First-principles data

HSE06 predicts that YMn2O5 in Pbam has an E_form of -2.5 eV per atom.
r2SCAN gives TiCrIr2B2 in P-62m a volumetric mass density of 12.40 g/cc, a formation energy ΔE_cp relative to the most competing phases of 44 meV atom⁻¹, a cohesive energy (E_coh) of 6.44 eV per atom and a density of states at the Fermi level of 0.30 per eV per atom.
HSE06 predicts that tetragonal SnGa4Sb2Te in I-42m, #121 has a calculated electronic band gap of 0.7 eV.
r²SCAN+DMFT at 600 K, paramagnetic gives Li2RuO3 in P21/m (double counting: following, bands: r2scan, kelvin: 600) a DMFT band gap in the paramagnetic phase of 0.0 eV, a largest long-lived local moment along one axis in paramagnetic DMFT of 0.58 μ_B and a maximum DMFT instantaneous local moment √⟨m_z²⟩ of 1.59 μ_B. Experimentally, Li2RuO3 (monoclinic dimerized honeycomb (valence bond crystal), P21/m) has a band gap of 0.11 eV (single crystal, 300 K, infrared reflectance with Tauc-Lorentz fit).
r²SCAN+rVV10 predicts that CuGa2AsSe2 in I-4m2 has a rigidity modulus of 36 GPa and a modulus of elasticity in tension of 93 GPa.
r2SCAN gives tetragonal Pd4Mn in I4/m, #87 a volumetric mass density of 10.71 g/cc, a formation energy ΔE_cp relative to the most competing phases of 9 meV atom⁻¹, a cohesive energy (E_coh) of 4.22 eV per atom and a density of states at the Fermi level of 0.97 per eV per atom.
r2SCAN gives orthorhombic InAsSe in Pnma, #62 (gap: HSE06, wavelength: 589, thickness: 500) a calculated Kane energy at the minimum direct band gap of 0.02 eV.
HSE06 gives Cu2CdGeTeS3 in Cm a calculated smallest direct band-gap energy E_g,dir of 1.21 eV.